DFT results

natrochalcite-type NaH3Co2Mo2O10
functional: WC
remark: doubtful
theoretical widest gap near the Fermi level: 0.492 eV

Ag3BrI2 (Cm)
functional: HSE
theoretical widest gap near the Fermi level: 2.415 eV
theoretical gap between filled and empty levels: 2.415 eV

Sr3GeO5 (P-43m)
functional: HISS
theoretical widest gap near the Fermi level: 4.554 eV
theoretical gap between filled and empty levels: 4.554 eV

BaPb2I6 (R-3m), neutral I_Pb center, cell size N_atoms = 36
functional: r2SCAN+D3(BJ)
theoretical widest gap near the Fermi level: 0.542 eV
theoretical gap between filled and empty levels: 0.359 eV

GaPO2S2 (P1), I_S center (site 1 of 2), 1 in every 12 substituted
functional: optB86b-vdW
theoretical widest gap near the Fermi level: 1.400 eV
theoretical gap between filled and empty levels: 0.363 eV

GaAl4P2As3 (Imm2)
functional: DD-r2SCANH
theoretical widest gap near the Fermi level: 2.209 eV
theoretical gap between filled and empty levels: 2.209 eV

PbSe2 (I4/mcm), Mg_Pb center, 1 in every 8 substituted
functional: TPSSh
theoretical widest gap near the Fermi level: 0.411 eV
theoretical gap between filled and empty levels: 0.411 eV

Rb2PdCl4F2 (C2/m), Ba_Rb center, 1 in every 8 substituted
functional: r²SCAN
remark: doubtful: the moment doesn't fit the electron count, so bands are partly filled on this k-mesh
theoretical widest gap near the Fermi level: 1.386 eV
theoretical gap between filled and empty levels: 0.000 eV

InHS (P-1), As substituting for S, 1 in 8
functional: DD-PBE0
theoretical widest gap near the Fermi level: 1.109 eV
theoretical gap between filled and empty levels: 1.054 eV
net spin moment of the cell: 1 μB
largest spin moment on one atom: 0.333 μB

CdSiP2 (I-42d), Te_P center, 1 in every 16 substituted
functional: SCAN
theoretical widest gap near the Fermi level: 1.431 eV
theoretical gap between filled and empty levels: 0.000 eV
experiment: undoped CdSiP2 (I-42d): band gap 2.2 eV

Sr2SnO4 (Cmce)
functional: HSE
theoretical widest gap near the Fermi level: 4.672 eV
theoretical gap between filled and empty levels: 4.672 eV
experiment: optical gap 4.6 eV (roughly, at an unstated temperature, by optical absorption)

CsMg2Cd2As3 (Pmmm)
functional: HSE
theoretical widest gap near the Fermi level: 1.329 eV
theoretical gap between filled and empty levels: 1.329 eV